Ba2La2NiTe2O12 (R-3): calculated and measured properties

Lattice constant c. Calculations give 27.68 Å with r2SCAN. Measurements give 27.472 Å (12 K, powder neutron diffraction) and 27.6 Å (295 K, powder X-ray diffraction).

Lattice constant a. Calculations give 5.695 Å with r2SCAN. Experiment gives 5.668 Å (12 K, powder neutron diffraction) and 5.681 Å (295 K, powder X-ray diffraction).